Simulation summary

enargite-type Cu₃PS₄ by DFT (PBE) -> lattice constant a 7.291 Å, lattice constant b 6.354 Å, lattice constant c 6.089 Å [experiment: a = 7.289, b = 6.334, c = 6.083 Å (single crystal, 296 K, single-crystal XRD, on the paper's own axes)]
Ti3SiC2 [P63/mmc] by vdW-DF3-opt2 -> lattice constant a 3.059 Å, lattice constant c 17.624 Å [experiment: a = 3.066, c = 17.63 Å (powder X-ray diffraction)]